crystal, symmetry, case, theory, remark, result, experimental value
Al2B6N5P3, P3m1, -2% uniaxial strain along [1-100], r2SCAN0, -, calculated smallest direct gap 2.530 eV; median energy of the optical transitions 9.387 eV, -
F4 O2 Os1, P6_1, "(0001) biaxial strain, ε = +1%", r2SCAN+rVV10+SOC, -, calculated smallest direct gap 2.339 eV, -
Cd1 Ge1 O2, Cm, -, hybrid DFT (HSE06), "doubtful: the cells may differ in a second way, such as a distortion that only some of them made, so their differences needn't come from the stated change", calculated smallest direct gap 2.737 eV, -
β-lithium orthotantalate, -, under uniaxial strain of +2% in the [001] direction, DD-RSH-CAM, -, calculated smallest direct gap 7.825 eV, unstrained Li3TaO4 (C2/c): smallest direct gap 4.85 eV (diffuse reflectance)
Mg2 Pb2 S2 Se1 Te1, Pm, -, mTASK, -, calculated smallest direct gap 2.689 eV, -
Pb4ZnSe4Te, Cm, on the lattice of Pb4SnSe4Te, DFT-PBEsol, -, calculated smallest direct gap 0.720 eV, -
MgZn3S2Te2, R3m, -, r2SCANh, -, calculated smallest direct gap 1.511 eV, -
indium tin sulfide (InSnS3), C2/m, in the InGeS3 lattice, GW (G0W0@HSE06), -, calculated smallest direct gap 2.403 eV, -
C32H26N2O4, P-1, -, HSE06+D3(BJ), doubtful: the cell isn't fully relaxed, calculated smallest direct gap 1.500 eV; shear modulus (Hill average) 4.10 GPa; Young's modulus (Hill average) 11.02 GPa; Poisson's ratio (Hill average) 0.342, -
Cl4 H2 Si2, P2_1/c, "uniaxially strained by +1.5% along [001], zero transverse strain", MS-PBEl, -, calculated smallest direct gap 5.198 eV, -
La3NbO7, Cmcm, "+2.4% uniaxial strain along [010], other dimensions held", hybrid DFT (HSE06), -, "calculated smallest direct gap 4.647 eV; energy relative to the unstrained cell 4.165 meV/atom; uniaxial stress, positive in tension 4.013 GPa", -
hafnium germanate, I-4m2, -, DFT-PBEsol, -, calculated smallest direct gap 3.373 eV, -
barium aluminum oxide (Ba2Al2O5), P4/mmm, under an applied pressure of 20 GPa, hybrid DFT (HSE06), -, calculated smallest direct gap 2.609 eV; shear modulus (Hill average) 108.0 GPa; Young's modulus (Hill average) 278.8 GPa; elastic constant C11 323.9 GPa; elastic constant C12 234.3 GPa; elastic constant C13 130.9 GPa, -
LiNbO2, P63/mmc, "+3% uniaxial strain along [1-100], other dimensions held", DFT-PBEsol, -, calculated smallest direct gap 1.390 eV, -
Tl2NbO3F, I4mm, "-1.5% uniaxial strain along [100], other dimensions held", hybrid DFT (HSE06), -, calculated smallest direct gap 3.624 eV, -
potassium magnesium copper oxide (KMgCuO2), P2/c, -, hybrid DFT (HSE06), -, calculated smallest direct gap 2.845 eV, -
CsKAu2Cl8, C2, +4.5% shear strain between [010] and [001], mBJ, -, calculated smallest direct gap 2.726 eV, -
C9H5N, P-1, +1.5% biaxial (001) strain at constant perpendicular cell length, r2SCAN+D3(BJ), -, calculated smallest direct gap 3.202 eV, -
As4 S3 Se2, C2/c, under uniaxial strain of -1.2% in the [100] direction, r2SCAN+D3(BJ), -, calculated smallest direct gap 1.026 eV, -
C30H20OTe, P-1, -, HISS+SOC, -, calculated smallest direct gap 2.156 eV; hole mass (harmonic mean over directions) 2.922 m_e, -
LiSbO3, R-3c, -, vdW-DF, -, calculated smallest direct gap 2.296 eV, -
C6Br3F3, C2/c, -, mBEEF, -, calculated smallest direct gap 3.457 eV, -
C8H8ClNO6, P-1, -, HSEsol, -, calculated smallest direct gap 4.028 eV, -
Br1 Cl3 Cs2 Sn1, I4mm, -, B3LYP, -, calculated smallest direct gap 2.676 eV, -